Computed values

Si5C3 (P-4m2, tetragonal) / non-SCC DFTB (tight binding) / mean atomic volume 14.6 Å3/atom
Sc2Ti2Ir3 (R-3m, rhombohedral), +1.5% uniaxial strain along [1-100] / PBEsol / mean atomic volume 17.2 Å3/atom
ordered In0.875Ga0.125Sb0.625As0.375 (P3m1, trigonal), at 8 GPa / PBEsol / mean atomic volume 27.7 Å3/atom
LaSeH (P-6m2, hexagonal) / r2SCAN / formation energy from the elements -1.75 eV atom⁻¹
Ni3In2Te2 (C2/m, monoclinic), +1% biaxial strain in the (100) plane / r2SCAN / density of states within about 0.2 eV of the Fermi energy 0.470 states/eV per atom / strain energy 1.335 meV per atom / average in-plane stress (σxx + σyy)/2 (tensile > 0) 1.153 GPa
Ta3SiC (Cmcm, orthorhombic) / SOGGA11 / density of states within about 0.2 eV of the Fermi energy 0.427 states/eV per atom
TaZrInAl (P4mm, tetragonal) / r2SCAN+SOC (remark: doubtful) / density of states within about 0.2 eV of the Fermi energy 0.492 states/eV per atom / mean magnitude of the group velocity on the Fermi surface 4.143 10⁵ m/s
WMo2Te6 (C2/m, monoclinic), -1.2% biaxial strain in the (001) plane / HISS / theoretical bandgap energy 0.00 eV
tetragonal thallium monoselenide (I4/mcm, tetragonal) / HSE06 / theoretical smallest valence-to-conduction band gap at the same k-point 1.268 eV; vs expt.: smallest direct gap 1.05 eV (along c, polarised optical measurement)
EuLiP (P6_3/mmc, hexagonal) / HSE06 (remark: doubtful: it includes the strain energy of another functional's geometry) / formation energy from the elements -1.08 eV atom⁻¹
KAg3F6 (Cmmm, orthorhombic) / SOGGA / mean atomic volume 16.2 Å3/atom
Zr2MnZn (P4/mmm, tetragonal), at 7.5 GPa / AM05 / density of states within about 0.2 eV of the Fermi energy 0.748 states/eV per atom / mean magnitude of the group velocity on the Fermi surface 3.569 10⁵ m/s
ordered Mg0.5Cd0.5TlF3 (P4/mmm, tetragonal) / r2SCAN / mean atomic volume 15.5 Å3/atom
InGa3Al2As2Sb4 (P1, triclinic), +2% uniaxial strain along [010], other dimensions held / PBEsol / strain energy 3.294 meV per atom / uniaxial stress (tension positive) 1.955 GPa
CsMnOSe (P4/nmm, tetragonal) / PBEsol (remark: not the ground state) / mean atomic volume 24.0 Å3/atom
UAg2Ge2 (I4/mmm, tetragonal) / PBEsol / density of states within about 0.2 eV of the Fermi energy 1.533 states/eV per atom / spin polarization near the Fermi level 74.36 % / maximum site-projected spin moment 2.268 μB